Calculated properties

formula, symmetry, system, method, calculated minimum direct band gap [eV], expt.
Sc₂InN₃ (scandium indium nitride), "P-3m1, trigonal", -, PW91+SOC, 2.118, -
galena (lead monosulfide), -, -, HSE, 0.934, "smallest direct gap = 0.41 eV (rocksalt, 300 K)"
InGaAl2N4, I-4, at 10 GPa, HSE06@PBE, 3.647, -
NaHTeO₄, "P2₁/c, monoclinic", fixed NaHSeO₄ cell, HSE06@PBE, 4.328, -
caesium peroxide, "Immm, orthorhombic", under biaxial strain of +1% in the (100) plane, HSE06@PBE, 3.503, -
CSi₉, "I-4, tetragonal", -, HSE06@PBE, 1.697, -
Hf₂ZrSnO₈ (hafnium zirconium tin oxide), "Amm2, orthorhombic", -, HSE06@PBE, 4.604, -
MgZn₂O₃ (magnesium zinc oxide), "P6₃mc, hexagonal", -, PBE0, 3.701, "MgZn2O3 (alloy, P63mc): band gap = 3.99 eV (film, optical transmission)"
Sc2Ge2Te5, P-3m1, -1% biaxial strain in the (0001) plane, B3LYP, 1.631, -
ScInN2, P3m1, -, GW (G₀W₀@PBE), 2.161, -
SiSn, "F-43m, cubic", -, revTPSS, 0.860, -
quartz-type gallium(III) arsenate, -, under biaxial strain of -1.5% in the (11-20) plane, GGA-PBE, 3.115, -